Simulation summary

formula	space group	system	theory	remark	result	lab value
ordered NiSi0.25Ge0.75	Pm	-	r2SCAN	-	lattice constant a 5.287 Å; lattice constant b 3.396 Å; lattice constant c 5.763 Å; density 7.714 g/cm³; mean distance to the nearest neighbour 2.310 Å; β of the conventional cell 90.02 °	-
CaCd2O4Zn	Pm	Pm order with 62% unlike pairs	PBE	-	lattice constant a 5.674 Å; lattice constant b 3.606 Å; lattice constant c 6.250 Å; density 5.120 g/cm³; mean distance to the nearest neighbour 2.110 Å	-
ordered In0.4Ga0.6N	C2	-	PBEsol	-	lattice constant a 10.41 Å; lattice constant b 4.699 Å; lattice constant c 7.374 Å; density 6.566 g/cm³; mean distance to the nearest neighbour 1.990 Å; β of the conventional cell 134.5 °	-
TbEu2Os	Pnma	-	PBE+U	-	lattice constant a 7.667 Å; lattice constant b 9.808 Å; lattice constant c 6.586 Å	-
ordered Ga0.5Al0.5P	Cm	Cm order with 44% unlike pairs	r2SCAN	-	lattice constant a 14.33 Å; lattice constant b 3.852 Å; lattice constant c 9.204 Å; density 3.233 g/cm³; mean distance to the nearest neighbour 2.362 Å; β of the conventional cell 105.8 °	-
IIn2Sb	P63mc	-1% biaxial strain in the (0001) plane	PBE+D3(BJ)	-	lattice constant a 4.547 Å; lattice constant c 17.67 Å; density 5.021 g/cm³; mean distance to the nearest neighbour 2.920 Å; shortest distance from I to its first shell of neighbours 3.139 Å; longest distance from I to its first shell of neighbours 3.139 Å	-
MnO4TiTl	Pnma	-	PBE+U	-	lattice constant a 12.27 Å; lattice constant b 2.985 Å; lattice constant c 10.90 Å	-
copper	-	-	PBEsol	-	lattice constant a 3.578 Å; density 9.217 g/cm³; mean distance to the nearest neighbour 2.530 Å	a = 3.61 Å (fcc, 298 K), density 8.96 g/cm³ (fc cubic, 293 K)
As2MgSn	R3m	-	PBEsol	-	lattice constant a 4.286 Å; lattice constant c 20.76 Å; density 4.417 g/cm³; mean distance to the nearest neighbour 2.580 Å; shortest distance from Sn to its first shell of neighbours 2.539 Å; longest distance from Sn to its first shell of neighbours 2.718 Å	-
PbSSeZn	P3m1	-3% uniaxial strain along [0001]	rev-vdW-DF2	-	lattice constant a 3.932 Å; lattice constant c 7.101 Å; density 6.699 g/cm³; mean distance to the nearest neighbour 2.639 Å; shortest distance from Se to its first shell of neighbours 2.867 Å; longest distance from Se to its first shell of neighbours 3.028 Å	-
CN2Ti3	P-3m1	-	PBE	-	lattice constant a 3.024 Å; lattice constant c 7.405 Å; density 5.199 g/cm³; mean distance to the nearest neighbour 2.127 Å; shortest distance from C to its first shell of neighbours 2.132 Å; longest distance from C to its first shell of neighbours 2.132 Å	-
CN5Nb2Zr4	Pm	-1% biaxial strain in the (100) plane	PBEsol	-	lattice constant a 5.582 Å; lattice constant b 3.158 Å; lattice constant c 7.712 Å; density 7.728 g/cm³; mean distance to the nearest neighbour 2.222 Å; shortest distance from Nb to its first shell of neighbours 2.207 Å	-
Pb4SSeTe2	R3m	+3% biaxial strain in the (0001) plane	LDA	-	lattice constant a 4.483 Å; lattice constant c 41.10 Å; density 8.322 g/cm³; mean distance to the nearest neighbour 3.077 Å; shortest distance from Se to its first shell of neighbours 3.051 Å; longest distance from Se to its first shell of neighbours 3.069 Å	-
Ca2N2Zn	I4/mmm	-2.4% uniaxial strain along [110]	PBE	-	lattice constant a 3.563 Å; lattice constant c 12.63 Å; density 3.596 g/cm³; mean distance to the nearest neighbour 2.069 Å; shortest distance from Ca to its first shell of neighbours 2.414 Å; longest distance from Ca to its first shell of neighbours 2.567 Å	unstrained Ca2N2Zn (I4/mmm): a = 3.583, c = 12.658 Å (powder X-ray diffraction)
ordered ZnS0.5Se0.5	P3m1	at 0.5 GPa	PBEsol	-	lattice constant a 3.872 Å; lattice constant c 6.366 Å; density 4.858 g/cm³; mean distance to the nearest neighbour 2.347 Å; shortest distance from Zn to its first shell of neighbours 2.316 Å; longest distance from Zn to its first shell of neighbours 2.440 Å	-
O8Ru2TiW	P2/m	+0.75% uniaxial strain along [001]	r2SCAN	-	lattice constant a 4.724 Å; lattice constant b 2.860 Å; lattice constant c 9.559 Å; density 7.224 g/cm³; mean distance to the nearest neighbour 1.945 Å; shortest distance from Ti to its first shell of neighbours 1.928 Å	-
Al2NP	P-6m2	-	PBE+D3(BJ)	-	lattice constant a 3.652 Å; lattice constant c 5.537 Å; density 2.568 g/cm³; mean distance to the nearest neighbour 2.109 Å	-
WS2	P63/mmc	-0.75% uniaxial strain along [1-100]	PBE+D3(BJ)	-	lattice constant a 3.137 Å; lattice constant c 12.14 Å; density 7.921 g/cm³; mean distance to the nearest neighbour 2.402 Å; shortest distance from W to its first shell of neighbours 2.402 Å; longest distance from W to its first shell of neighbours 2.407 Å	unstrained WS2 (2H, P63/mmc): a = 3.153, c = 12.323 Å (X-ray diffraction); unstrained WS2 (tungstenite, hexagonal, P63/mmc): density 7.5 g/cm³ (283 K)
θ-Al2O3	C2/m	-	PBEsol	-	lattice constant a 11.81 Å; lattice constant b 2.921 Å; lattice constant c 5.637 Å; density 3.591 g/cm³; mean distance to the nearest neighbour 1.792 Å; β of the conventional cell 104.1 °	a = 11.795, b = 2.91, c = 5.621 Å (powder, diffraction structure refinement, on the paper's own axes), density 3.56 g/cm³ (θ, monoclinic)
AsIn3P2	Imm2	-	PBEsol	-	lattice constant a 4.207 Å; lattice constant b 12.62 Å; lattice constant c 5.941 Å; density 5.070 g/cm³; mean distance to the nearest neighbour 2.558 Å	-
trigonal tellurium	-	-	r²SCAN+D3(BJ)	-	lattice constant a 4.465 Å; lattice constant c 5.939 Å; density 6.199 g/cm³; mean distance to the nearest neighbour 2.851 Å; shortest distance from Te to its first shell of neighbours 2.851 Å; longest distance from Te to its first shell of neighbours 2.851 Å	a = 4.457, c = 5.926 Å (hexagonal A8), density 6.24 g/cm³ (hexagonal (trigonal symmetry), 298 K)
spinel copper thiochromite	-	at 1.5 GPa	PBEsol	-	lattice constant a 9.654 Å; density 4.367 g/cm³; mean distance to the nearest neighbour 2.252 Å; mean distance from the Cr site to its 6 nearest neighbours 2.344 Å	CuCr2S4 (spinel, Fd-3m) at ambient pressure: a = 9.822 Å (X-ray diffraction)
BiMnPbSr	I4/mmm	-	PBEsol	not the ground state	lattice constant a 4.500 Å; lattice constant c 22.55 Å; density 8.129 g/cm³; mean distance to the nearest neighbour 3.039 Å	-
HfSi4WZr2	Pm	-3% uniaxial strain along [010]	PBEsol	-	lattice constant a 5.170 Å; lattice constant b 3.654 Å; lattice constant c 6.793 Å; density 8.505 g/cm³; mean distance to the nearest neighbour 2.520 Å; shortest distance from Hf to its first shell of neighbours 2.678 Å	-